Q: What does mBJ give for Ga₂AlPAs₂ (space group No. 156) (+0.75% (0001) biaxial strain)?
A: The theoretical energy band gap is 1.9 eV.

Task: estimate the PBEsol result for Sn₃Si₂ (space group No. 44) (+0.5% [010] uniaxial strain).
Answer: theoretical energy band gap 0.0 eV

Task: estimate the AM05 result for HfWTi2C4 (space group R3m) (on the lattice of TaWTi2C4).
Answer: theoretical energy band gap 0.0 eV

Task: estimate the LDA result for AuAlS₂ (space group No. 140).
Answer: theoretical energy band gap 0.0 eV

Task: estimate the GW (G₀W₀@HSE06) result for SnGe3S4 (space group Pm) (+1.2% biaxial strain in the (001) plane).
Answer: theoretical energy band gap 1.8 eV
As measured, Ge0.75Sn0.25S (Pnma) has a band gap of 1.4 eV (nanostructure, diffuse reflectance).

Q: What does HSE06 give for BaCu₂GeS₄ (space group No. 152) (P = 2 GPa)?
A: The theoretical energy band gap is 2.5 eV.
In experiments on BaCu2GeS4 (P3121) at ambient pressure, the band gap is 2.47 eV (powder).

Q: What does HSE06 give for KAgTl₂O₂ (space group No. 8) (at the lattice parameters of KNaTl₂O₂)?
A: The theoretical energy band gap is 1.3 eV.

Q: What does HSE06 give for AgHg₂AlTe₄ (space group No. 121)?
A: The theoretical energy band gap is 0.9 eV.

Task: estimate the HSE06 result for Zr₃TeSe₂ (space group No. 155).
Answer: theoretical energy band gap 0.0 eV

Task: estimate the PBEsol result for Ga₃AlN₃Sb (space group No. 160).
Answer: theoretical energy band gap 0.0 eV

Q: What does HSE06 give for Mg3Zn2O5 (space group C2/m) (-1.5% biaxial strain in the (010) plane)?
A: The theoretical energy band gap is 4.6 eV.

Q: What does HSE06 give for SrPb₅Te₆ (space group No. 12) (P = 1.5 GPa)?
A: The theoretical energy band gap is 1.5 eV.

Q: What does HSE12s+SOC give for Li2GaBS4 (space group I-4) (on the lattice of Li2ScBS4)?
A: The theoretical energy band gap is 4.5 eV.

Task: estimate the LDA result for GaAlB3N5 (space group R3m) (+1.5% biaxial strain in the (0001) plane, other dimensions held).
Answer: theoretical energy band gap 2.7 eV

Q: What does HSE06 give for Al₂AsSbO₈ (space group No. 65)?
A: The theoretical energy band gap is 3.8 eV.

Task: estimate the HSE06 result for Bi₂TeO₆ (space group No. 68).
Answer: theoretical energy band gap 2.8 eV

Q: What does HSE06 give for In₂PbBr₂I₂ (space group No. 12)?
A: The theoretical energy band gap is 2.1 eV.

Task: estimate the GW (G₀W₀@r2SCAN) result for In₃GaAlN₅ (space group No. 160).
Answer: theoretical energy band gap 0.8 eV

Q: What does HSE06 give for Sr₃Ca₃GeO₈ (space group No. 12) (+1.5% (001) biaxial strain)?
A: The theoretical energy band gap is 3.5 eV.

Q: What does HSE06+D3(BJ) give for ZrS2 (space group R-3m) (at 0.5 GPa)?
A: The theoretical energy band gap is 1.2 eV.
In the lab, ZrS2 (phase not stated) at ambient pressure shows a band gap of 1.7 eV (bulk).

Task: estimate the r²SCAN result for delafossite ScCuO₂ (space group No. 166).
Answer: theoretical energy band gap 2.5 eV
When it is measured, the optical gap is 3.88 eV (3-layer polytype, powder, UV-vis absorption spectra).

Q: What does r²SCAN give for L12 Pt3Ag (space group Pm-3m) (+0.8% uniaxial strain along [001])?
A: The theoretical energy band gap is 0.0 eV.

Task: estimate the r²SCAN result for Sr₂CaGaN₃ (space group No. 123) (applied [110]–[001] shear of +1.8%).
Answer: theoretical energy band gap 0.0 eV

Q: What does r2SCAN+rVV10 give for BN (space group No. 42) (applied [001]–[010] shear of +3.6%)?
A: The theoretical energy band gap is 3.9 eV.
Experiment gives unstrained BN (hexagonal, P63/mmc) a band gap of 6.4 eV (approximate).